As measured, ZnO (P63mc) has a volume of 11.80 Å³/atom (diffraction).
Task: estimate the RPBE result for wurtzite ZnO (space group P63mc).
Answer: V/N 12.8 Å³/atom

Measurements on Rh3Nb (Pm-3m) find a volume of 14.43 Å³/atom (diffraction).
Q: What does PET-MAD (a learned potential that was trained on r2SCAN), at its own relaxed structure and not DFT's give for L12 Rh$_{3}$Nb?
A: The V/N is 14.5 Å³/atom.